r2SCAN run on YPd3Se4 in Pm-3n, neutral Se vacancy, 32-atom cell, from the pure elements finished: defect formation enthalpy ΔH_f = 2.53 eV
r²SCAN+SOC run on Ca₄NBiSe in Cmcm, Hᵢ⁰ center, 28-site supercell, all Δμ = 0 relative to the elemental phases (remark: doubtful: it includes the strain energy of another functional's geometry) finished: defect formation enthalpy ΔH_f = 0.87 eV
HISS run on Ga₄Zr₈BC₃ in R-3m finished: DOS within ~0.4 eV of E_F = 0.308 states/eV per atom
sX-LDA run on ZnBeS₂ in Pmn2₁ finished: electron effective mass m* = 0.37 mₑ
r²SCAN+SOC run on Ag4Zn2Ga5 in C2/m, (001) surface, 18.9 Å film finished: DOS within ~0.2 eV of E_F = 0.324 states/eV per atom
r2SCAN run on Cu₃AsS₄ in I-42m, P_As center, 1 of 4 replaced finished: substitution energy = -0.58 eV
BEEF-vdW run on CaCoOS in Cmc21 finished: largest atomic spin magnetic moment = 2.156 Bohr magnetons; vs expt.: CaCoOS (P63mc): ordered moment 2.72 μB (for Co, 8 K, neutron powder diffraction)
rev-vdW-DF2 run on NaO in Immm, (010) surface, 12.1 Å thick film finished: ionisation energy = 3.93 eV
HSE06 run on InHg₁₀Ba₃ in C2/m, Ag_Hg center (10-fold site), 1 of 20 replaced finished: substitution energy = 0.41 eV
PBEsol run on RhLaSr₂ in R3m, (11-20) surface, 4.1 Å thick film (remark: doubtful: the cells may differ in a second way, such as a distortion that only some of them made, so their differences needn't come from the stated change) finished: vacuum work function = 2.51 eV
PET-OMat-S (machine-learned potential) run on Al₄Co₄Rh₂Ru₂TiTa₃ in Fmm2 finished: shear sound speed (polycrystalline) = 2.730 km s⁻¹, elastic-constant Debye temperature T_D = 378.4 K
r²SCAN+D4 run on In2Ga2Se5Te in Cm, sheet, 2 layers (remark: doubtful) finished: conduction band minimum below the vacuum level = 5.95 eV
PET-OMAD-S (machine-learned potential) run on ordered Hf₀.₅Zr₀.₅Si in P4/mmm, (110) surface, 10.6 Å thick film finished: surface energy = 1.21 J/m2
r²SCAN+SOC run on AlPt₂ScCa in I-4m2, (100) surface, 10.4 Å thick film finished: surface energy = 1.22 J/m2
r2SCAN run on NiMoSrP₂ in I-4m2, Mo_Ni⁰ center, 25-atom supercell finished: average outward displacement of the defect's nearest neighbors = 0.111 Å, greatest distance moved by any host atom = 0.112 Å
r²SCAN+SOC run on Hf₂Sc₃N₄ in C2/m finished: calculated energy band gap = 0.00 eV
PBEsol run on Ga₃CuSc₂ in P3m1 (remark: without LO-TO splitting) finished: highest phonon wavenumber at q = 0 (without LO–TO splitting) = 266 1/cm
AM05 run on Fe2PtPdSi2 in P4mm finished: DOS within ~0.4 eV of E_F = 0.686 states/eV per atom, degree of spin polarisation around E_F = -67.97 %, largest atomic spin magnetic moment = 1.863 Bohr magnetons
MS1 run on MgSO₄ in F-43m finished: calculated energy band gap = 5.97 eV
r²SCAN+SOC run on Ca2Ni3GaSi4 in P-4m2, Sr substituting for Ca, 1 in 8 finished: DOS within ~0.4 eV of E_F = 0.384 states/eV per atom
WC run on GaIn₆P₆Sb in Cm, Ga_In⁰ center (site 2 of 6), 42-site supercell, all Δμ = 0 relative to the elemental phases (remark: doubtful: it includes the strain energy of another functional's geometry) finished: defect formation enthalpy ΔH_f = -0.25 eV
LDA run on Ba₃AsPS₈ in P3m1 finished: electron effective mass m* = 0.33 mₑ
rev-vdW-DF2 run on Al₂In₂NP₃ in Pmm2, N_P⁰ center (site 1 of 2), 32-atom supercell finished: calculated HOMO-LUMO gap = 0.041 eV
PBEsol run on ZrIn₂Cl₆ in C2/m, (001) surface, 5.7 Å thick film finished: mean nearest-neighbour distance = 2.584 Å, film thickness measured between the outermost atomic centers = 2.817 Å, closest atom–atom distance = 2.457 Å
r2SCAN run on Pt8Ge in I4/mmm, (001) surface, 5.9 Å film finished: mean nearest-neighbour distance = 2.705 Å, film thickness measured between the outermost atomic centers = 3.969 Å, closest atom–atom distance = 2.644 Å
r²SCAN+D3(BJ)-ATM run on Al₃GaIn₄P₈ in Pm, Zn_Al center (site 3 of 3), 1 of 6 replaced finished: calculated widest band gap in the vicinity of the Fermi level = 1.583 eV, calculated HOMO-LUMO gap = 0.000 eV
LDA run on PbCa₄Te₅ in I4/mmm, (110) surface, 9.5 Å thick film (remark: doubtful: it includes the strain energy of another functional's geometry) finished: surface energy = 0.43 J/m2
PET-OMat-S (machine-learned potential) run on ZnIrNb in P-62m, Mg_Zn center, 1 of 9 replaced finished: substitution energy = 0.37 eV
BEEF-vdW run on Zn₇Ir₃ in C2/m finished: DOS within ~0.2 eV of E_F = 0.285 states/eV per atom
PBEsol run on Bi₄Pt₂Rh in C2/m, (001) surface, 12.1 Å thick film finished: surface energy = 1.13 J/m2
r2SCAN run on Ca₄AsBiO in I4mm, N_O center, 1 of 5 replaced finished: a-axis length = 4.628 Å, lattice constant c = 16.30 Å, mean dopant–neighbour distance over the 5 closest atoms = 2.355 Å, ΔV/V (per-atom volumes) = 0.338 %
PET-OMat-S (machine-learned potential) run on Cd₃AlTi₁₂P₂ in P-6 finished: mean atomic volume = 17.3 Å³/atom